| Formula | Space group | Case | Method | Remark | Atomic volume [Å3/atom] | observed |
|---|---|---|---|---|---|---|
| MgCd$_{2}$ZnO$_{4}$ | Cm, no. 8 | - | PBEsol | - | 14 | - |
| Fe$_{9}$CoPtPd | Pm, no. 6 | - | EAM (force field) | - | 12 | - |
| rock-salt InN | Fm-3m | - | r2SCAN+rVV10 | - | 13 | InN (P63mc): volume 15.39 Å³/atom (diffraction) |
| In$_{3}$GaTe$_{2}$S$_{2}$ | P3m1, no. 156 | +0.75% biaxial strain in the (0001) plane | PBE+D3(BJ) | - | 30 | - |
| GeSiO4 | Cmmm | +2% uniaxial strain along [001] | PBEsol | - | 9 | - |
| Pd2GeIn | C222 | at 5 GPa | PBEsol | - | 16 | - |
| Eu$_{2}$CoIn$_{8}$ | P4/mmm, no. 123 | - | PBE+U | - | 25 | - |
| δ-HAlO$_{2}$ | Pmn2$_{1}$, no. 31 | at 5 GPa | SCAN | - | 7 | HAlO2 (Pmn21) at ambient pressure: volume 7.05 Å³/atom (diffraction) |
| BaSi$_{2}$ | P4$_{3}$32, no. 212 | - | PBE | - | 26 | BaSi2 (P-3m1): volume 25.20 Å³/atom (diffraction) |
| Ca$_{2}$TiSnO$_{6}$ | Pmm2, no. 25 | - | rigid-ion Morse (force field) | doubtful | 12 | - |
| Tl$_{3}$NbS$_{2}$Se$_{2}$ | Fmm2, no. 42 | -1.2% biaxial strain in the (001) plane | PET-MAD-S 1.6 (machine-learned potential) | - | 30 | - |
| Ba$_{3}$Ti$_{2}$SnO$_{9}$ | Cmmm, no. 65 | - | SevenNet-l3i5 (machine-learned potential) | - | 14 | - |